Formula & Symmetry & System & Functional & Remark & Result & lab value \\
\hline
YScC & P2/m & - & DFT (r2SCAN) & - & density 3.946 g/cm³; mean distance to the nearest neighbour 2.347 Å; mean distance from Y to its 3 nearest neighbours 2.465 Å; mean distance from Sc to its 3 nearest neighbours 2.307 Å & - \\
cubic CsPbF3 & Pm-3m & - & DFT (r2SCAN) & - & mean electronic relative permittivity 2.838; long-wavelength refractive index (mean over directions) 1.685; birefringence (extraordinary less ordinary index) 0.000 & refractive index 1.599 (powder, at 589 nm, grain immersion) \\
cubic CaF2 & - & - & DFT (r2SCAN) & - & lattice constant a 5.439 Å; density 3.223 g/cm³; mean distance to the nearest neighbour 2.355 Å; shortest distance from Ca to another atom 2.355 Å & a = 5.46 Å (cubic), density 3.181 g/cm³ (fluorite, 293 K, X-ray density) \\
SnPb2CGe2 & I-4m2 & +3.6% shear strain between [001] and [110] & DFT (r2SCAN) & without LO-TO splitting & highest zone-center phonon frequency 415 cm-1 & - \\
CuRhF4 & Cmmm & - & rVV10 & - & density of states within about 0.2 eV of the Fermi level 0.421 states/eV per atom; spin polarisation near the Fermi level 1.17 %; largest spin moment on one atom 0.144 μB & - \\
Ca5Pd & P-62m & - & DFT-PBEsol & without LO-TO splitting & highest zone-center phonon frequency 209 cm-1 & - \\
Na2GeMoN4 & I-4 & - & PET-OMat-S+D3(BJ) (machine-learned potential) & - & lowest optical phonon at the zone centre (negative if imaginary) 144.8 cm⁻¹ & - \\
In3AlP3Sb & R3m & +1.12% shear strain between [0001] and [11-20] & DFT-PBEsol & without LO-TO splitting & highest zone-center phonon frequency 345 cm-1 & - \\
CaS3 & Aea2 & -0.75% biaxial strain in the (001) plane & GAM & - & energy relative to the unstrained cell 0.469 meV/atom; mean in-plane stress, positive in tension -0.369 GPa & - \\
NiAu3 & P4/mmm & -4.5% biaxial strain in the (001) plane, other dimensions held & DFT (r2SCAN) & - & density of states within about 0.2 eV of the Fermi level 0.464 states/eV per atom; mean Fermi velocity 6.407 10⁵ m/s; energy relative to the unstrained cell 78.93 meV/atom; mean in-plane stress, positive in tension -20.22 GPa & - \\
Al4CO4 & Cmc21 & +1% biaxial strain in the (001) plane, other dimensions held & DFT (LDA) & - & energy relative to the unstrained cell 2.406 meV/atom; mean in-plane stress, positive in tension 3.149 GPa & - \\
Ga3Al2As3P2 & Cm & +1.5% shear strain between [001] and [010] & DFT-PBEsol & - & lowest optical phonon at the zone centre (negative if imaginary) 68.52 cm⁻¹ & - \\
SrTaNO2 & P4mm & - & DFT (r2SCAN) & - & lattice constant a 3.972 Å; lattice constant c 4.274 Å; density 7.746 g/cm³; mean distance to the nearest neighbour 2.083 Å; mean distance from Sr to its 12 nearest neighbours 2.892 Å & - \\
wurtzite BeO & P63mc & -2% biaxial strain in the (10-10) plane & GLLB-SC & - & calculated smallest direct gap 11.58 eV & unstrained BeO (P63mc): band gap 10.6 eV \\
Sb4AlN5 & R3m & on the lattice of In4AlN5 & DFT-PBEsol & - & lowest optical phonon at the zone centre (negative if imaginary) -33.67 cm⁻¹ & - \\
Li2NaTaS4 & P-42m & - & DFT (r2SCAN) & - & calculated smallest direct gap 3.633 eV & - \\
Sr6Ag3AlSn2 & C2 & +2% uniaxial strain along [001], other dimensions held & DFT (r2SCAN) & without LO-TO splitting & highest zone-center phonon frequency 210 cm-1 & - \\
CaCuZnAl & R3m & - & PET-MAD-S 1.6 (machine-learned potential) & - & volume 20.0 Å³/atom & - \\
Zr4LiAg & P4/mmm & - & DFT (LDA) & - & density of states within about 0.4 eV of the Fermi level 0.896 states/eV per atom & - \\
CdBeSSe & P3m1 & - & HISS & - & calculated smallest direct gap 2.295 eV; hole mass (harmonic mean over directions) 0.453 m_e & - \\
InAlSe2Te & Cm & +1.6% biaxial strain in the (001) plane, other dimensions held & r²SCAN+D3(BJ) & - & mean distance to the nearest neighbour 2.617 Å; shortest distance from Te to its first shell of neighbours 2.817 Å; longest distance from Te to its first shell of neighbours 2.862 Å & - \\
HfZrPtSe6 & P3m1 & - & rVV10 & - & lowest optical phonon at the zone centre (negative if imaginary) 20.46 cm⁻¹ & - \\
HgSc4As4Se & R3m & +3% uniaxial strain along [11-20], other dimensions held & DFT-PBEsol & without LO-TO splitting & highest zone-center phonon frequency 285 cm-1 & - \\
ordered HgSe0.25Te0.75 & R3m & - & DFT-PBEsol & - & lowest optical phonon at the zone centre (negative if imaginary) 17.36 cm⁻¹; mean lattice thermal conductivity at 300 K 1.200 W/(m K); lattice thermal conductivity across the c axis at 300 K 1.284 W/(m K); mean lattice thermal conductivity at 300 K with a single isotope of each element 1.202 W/(m K) & - \\
Al2Te2ClBr & Cm & - & HSE06+D3 & without LO-TO splitting & highest zone-center phonon frequency 530 cm-1 & - \\
TaRhSn & F-43m & - & PET-MAD-S 1.6+D3(BJ) (machine-learned potential) & without LO-TO splitting & highest zone-center phonon frequency 238 cm-1 & - \\
Ag2AuSbTe4 & I-42m & - & r²SCAN+SOC & - & density of states within about 0.2 eV of the Fermi level 0.254 states/eV per atom & - \\
RhIn2 & P4/mmm & on the lattice of CoIn2 & DFT (r2SCAN) & - & lowest optical phonon at the zone centre (negative if imaginary) 101.8 cm⁻¹ & - \\
TiNbNi & Fmmm & - & AM05 & - & density of states within about 0.2 eV of the Fermi level 1.056 states/eV per atom & - \\
YAlCO & R-3m & - & DFT-PBEsol & without LO-TO splitting & highest zone-center phonon frequency 752 cm-1 & - \\
InAuO2 & P63/mmc & - & r²SCAN+rVV10 & - & formation energy -1.20 eV/atom & - \\
Cs4ZnP2 & R-3m & - & hybrid DFT (HSE06) & - & volume 43.7 Å³/atom & - \\